{"formula": "(100)-oriented O5Ta2 surface", "sg": "Cmmm, no. 65", "case": "3.9 Å thick film", "experiment": "O5Ta2 (phase not stated): electron affinity = 3.3 eV", "xc": "PW91", "electron affinity [eV]": 4.05}
{"formula": "Ba2SnO4", "case": "(001) film, about 13 Å thick", "xc": "rev-vdW-DF2", "electron affinity [eV]": 1.68}
{"formula": "wurtzite AlN", "sg": "P63mc", "case": "(10-10) surface, 13.5 Å film", "experiment": "AlN (P63mc): electron affinity = 1.9 eV", "xc": "HSE06@PBE", "electron affinity [eV]": 2.53}
{"formula": "(11-20)-oriented AlH3 surface", "sg": "R-3c, no. 167", "case": "4.5 Å thick film", "xc": "HSE06@PBE", "electron affinity [eV]": 2.96}
{"formula": "(001)-oriented F2Sn surface", "sg": "P4_12_12, no. 92", "case": "6.4 Å thick film", "xc": "DFT (PBE)", "electron affinity [eV]": 2.75}
{"formula": "(100)-oriented SeTe5Zn6 surface", "sg": "C2, no. 5", "case": "12.7 Å thick film", "xc": "PW91", "electron affinity [eV]": 3.54}
{"formula": "BiSbSeTe2", "sg": "P2/m, no. 10", "case": "nanosheet, 1-layer slab", "xc": "r2SCAN meta-GGA", "electron affinity [eV]": 4.37}
{"formula": "(100)-oriented ordered Si0.5Ge0.5 surface", "sg": "Pmma, no. 51", "case": "4.0 Å thick hydrogen-passivated film", "xc": "vdW-DF-cx", "electron affinity [eV]": 2.85}
{"formula": "Ga3SeTe2", "sg": "Cm, no. 8", "case": "nanosheet, 2-layer stack", "xc": "DFT-LDA", "remark": "doubtful", "electron affinity [eV]": 4.16}
{"formula": "(0001)-oriented O3Sc2 surface", "sg": "P-3m1, no. 164", "case": "5.5 Å thick film", "xc": "DFT (PBEsol)", "electron affinity [eV]": 3.19}
{"formula": "Ga2AsSb", "case": "(11-20) film, about 8 Å thick ({110} on the underlying cubic axes)", "xc": "DFT (PBEsol)", "electron affinity [eV]": 3.99}
{"formula": "Ga2AlAsSb2", "sg": "Imm2", "case": "(100) surface, 6.4 Å film", "xc": "HSE06@PBE", "electron affinity [eV]": 4.42}
{"formula": "(100)-oriented monoclinic Ga2O3 surface", "case": "11.9 Å thick film", "experiment": "electron affinity = 4 eV (single crystal, (100) face, photoemission spectroscopy)", "xc": "HSE06@PBE", "electron affinity [eV]": 4.44}
{"formula": "BiBr5ISb", "case": "nanosheet", "xc": "DFT (PBE)", "remark": "doubtful", "electron affinity [eV]": 4.34}
{"formula": "(100)-oriented ordered In0.5Ga0.5P surface", "sg": "Pmn2_1, no. 31", "case": "6.0 Å thick film", "xc": "DFT (PBEsol)", "electron affinity [eV]": 4.45}
{"formula": "(11-20)-oriented ordered CdS0.5Te0.5 surface", "sg": "P3m1, no. 156", "case": "4.3 Å thick film", "xc": "r2SCAN meta-GGA", "electron affinity [eV]": 3.27}
{"formula": "(11-20)-oriented Ge4SiSn surface", "sg": "P3m1, no. 156", "case": "6.1 Å thick hydrogen-passivated film", "xc": "DFT (PBEsol)", "electron affinity [eV]": 3.45}
{"formula": "(0001)-oriented alpha-quartz O2Si surface", "case": "11.0 Å thick film", "experiment": "O2Si (phase not stated): electron affinity = 0.9 eV", "xc": "RPBE", "electron affinity [eV]": 4.45}
{"formula": "OsSe2", "case": "thin film exposing the (001) face, ≈9 Å thick, Se → Te substitution at the outermost Se sites", "xc": "DFT (PBE)", "electron affinity [eV]": 4.24}
{"formula": "BiSbTe3", "sg": "R3m", "case": "sheet, 2 layers", "xc": "PBE+D3(BJ)", "remark": "doubtful", "electron affinity [eV]": 4.31}
{"formula": "3R-GaSe", "case": "nanosheet, 1-layer slab", "experiment": "GaSe (phase not stated): electron affinity = 3.35 eV", "xc": "r2SCAN+D4", "electron affinity [eV]": 3.51}
{"formula": "BiGeSbTe4", "sg": "R3m, no. 160", "case": "nanosheet, 1-layer slab", "xc": "DFT-LDA", "electron affinity [eV]": 4.33}
{"formula": "(100)-oriented GaIn2P3 surface", "sg": "I-4m2, no. 119", "case": "6.1 Å thick film", "xc": "HSE06@PBE", "electron affinity [eV]": 4.43}
{"formula": "(11-20)-oriented ordered Cd0.5Zn0.5Se surface", "sg": "P3m1, no. 156", "case": "8.3 Å thick film", "xc": "DFT (PBE)", "electron affinity [eV]": 3.99}
{"formula": "LuN", "sg": "Fm-3m", "case": "(001) surface, 4.7 Å film", "xc": "HSE06@PBE", "electron affinity [eV]": 2.10}
{"formula": "ILiO4", "sg": "I4_1/a, no. 88", "case": "nanosheet, 1-layer slab", "xc": "PBE+D3(BJ)", "electron affinity [eV]": 6.00}
{"formula": "BP", "case": "thin film exposing the (110) face, around 11 Å in thickness", "xc": "DFT-LDA", "electron affinity [eV]": 5.58}
{"formula": "(11-20)-oriented BiGa2Sb surface", "sg": "R3m, no. 160", "case": "9.0 Å thick film", "xc": "DFT (PBE)", "electron affinity [eV]": 3.98}
{"formula": "(10-10)-oriented ordered Hg0.5Zn0.5S surface", "sg": "P6_3mc, no. 186", "case": "10.2 Å thick film", "xc": "r2SCAN meta-GGA", "electron affinity [eV]": 4.66}
{"formula": "(10-10)-oriented wurtzite CdTe surface", "case": "15.7 Å thick film", "experiment": "CdTe (F-43m): electron affinity = 4.28 eV", "xc": "DFT-LDA", "electron affinity [eV]": 4.30}
{"formula": "(100)-oriented ordered Mg0.2Zn0.8O surface", "sg": "C2/m, no. 12", "case": "13.0 Å thick film", "experiment": "Mg0.2Zn0.8O (P63mc): electron affinity = 3.7 eV (film, UPS and UV-vis Tauc gap)", "xc": "r2SCAN meta-GGA", "electron affinity [eV]": 4.72}
{"formula": "2H-GaS", "case": "nanosheet, 3-layer stack", "xc": "HSE06@PBE", "electron affinity [eV]": 3.73}